First-principles data

r2SCAN run on Ba3PtO4 in No. 139 finished: enthalpy of formation = -2.3 eV atom⁻¹
r2SCAN run on MnPd15AsS15 in No. 1 finished: G = 32 GPa, modulus of elasticity = 88 GPa
r2SCAN+rVV10 run on bixbyite-type bismuth oxide finished: enthalpy of formation = -1.2 eV atom⁻¹; vs measured: Bi2O3 (P21/c): formation enthalpy = -137.1 kcal/mol (291 K)
r2SCAN run on Li3Cu(SO4)2·2H2O in No. 1 finished: K0 = 27 GPa
r2SCAN+U run on Y3Al3Mo2O12 in Ia-3d (remark: the magnetic order is undecided) finished: net magnetization = 0.0 μB per atom
r2SCAN run on NaY2Al7C7(10-11) in No. 160 (remark: may be polar) finished: surface energy = 1.7 J/m2
r2SCAN run on thorium germanate in No. 141 finished: cell volume per atom = 14 Å³/atom; vs measured: volume = 14.24 Å³/atom (diffraction)
derived from HSE06, and from the study of self-trapping (r2SCAN, with the carrier's self-interaction removed), with any spin-orbit correction run on KNaSn2O2F6 in No. 62 finished: calculated energy gap, corrected for any spin-orbit coupling, minus the depth of the self-trapped hole (STH) state measured from the VBM = 1.76 eV
HSE06 run on Rb2CuAsSe4 in I-4 finished: calculated Eg (direct) = 1.74 eV, calculated band gap with SOC = 1.72 eV, calculated density = 4.27 g/cm^3, energy relative to competing phases = 6 meV per atom
r2SCAN+rVV10 run on MgHg2ZnSe4(1 1 0) in No. 82 finished: surface energy = 0.4 J/m2
a search for hops corrected in HSE06 (with a learned potential, which alone relaxed some or all structures) run on Nb6Si2O11 in No. 164, ion: Cu, by: interstitial, directions: 1 finished: Em (Cu_i, lowest-barrier path, HSE06) = 3.62 eV
PBEsol run on Ca16Hf15TeO48 in No. 2 finished: enthalpy of formation = -3.3 eV atom⁻¹
r2SCAN+rVV10 run on LaInSe2 in No. 166 finished: K0 = 39 GPa
LDA run on LuZr3N4 in No. 221 finished: net magnetization = 0.0 μB per atom
r2SCAN run on Cu2Nb3O10 in No. 60 finished: energy relative to competing phases = 43 meV per atom, total density of states (TDOS) at EF = 0.26 per eV per atom
r2SCAN+rVV10 run on YBi2O4I in No. 123 (remark: no self-trapped carrier was found) finished: stabilization energy due to electron self-trapping = 0.00 eV
r2SCAN run on La2PdPb6 in No. 225 finished: calculated bandgap energy = 0.0 eV
r2SCAN run on TiNi8Rh3Pt5Zn2Al13 in No. 1 finished: G = 48 GPa, modulus of elasticity = 132 GPa
r2SCAN+rVV10 run on KSi2Se4 in No. 12 finished: calculated density = 3.26 g/cm^3, energy relative to competing phases = 102 meV per atom, E_coh = 3.72 eV atom⁻¹
r2SCAN+rVV10 run on AgMgAlS3 in No. 20 finished: net magnetization = 0.0 μB per atom
r2SCAN+rVV10 run on Ba3In2Sn2Cl2 in No. 194 finished: calculated density = 5.24 g/cm^3, energy relative to competing phases = 26 meV per atom, E_coh = 3.85 eV atom⁻¹, total density of states (TDOS) at EF = 0.05 per eV per atom
r2SCAN run on Pd29Se4 in P-42m finished: K0 = 97 GPa
r2SCAN+rVV10 run on Sc5B8Bi2 in No. 187 finished: cell volume per atom = 14 Å³/atom
HSE06 run on KSm2AsS2 in No. 164 (remark: 4f levels left out) finished: calculated bandgap energy = 1.2 eV
r2SCAN run on LiLa2LuSi2O8F2 in No. 2 finished: G = 47 GPa, modulus of elasticity = 118 GPa
r2SCAN run on FePd6Pt4Cd in No. 123 finished: cell volume per atom = 15 Å³/atom
r2SCAN run on SiN in Pnnm finished: net magnetization = 0.0 μB per atom
r2SCAN+rVV10 run on cubic strontium titanate(1 1 0) in No. 221 finished: valence band maximum below the vacuum level = 6.4 eV; vs measured: SrTiO3 (cubic perovskite, Pm-3m): ionisation energy = 7.5 eV ((001) face, photoelectron spectroscopy)
HSEsol run on Li8HgSn11Br32 in No. 12 finished: calculated bandgap energy = 2.8 eV
r2SCAN+rVV10 run on KLa2Te3 in No. 71 finished: calculated density = 5.43 g/cm^3, energy relative to competing phases = 33 meV per atom, E_coh = 4.56 eV atom⁻¹, total density of states (TDOS) at EF = 0.44 per eV per atom
r2SCAN run on WGa3 in No. 71 finished: net magnetization = 0.0 μB per atom
r2SCAN run on Ca2AcPI4 in No. 11 finished: enthalpy of formation = -1.8 eV atom⁻¹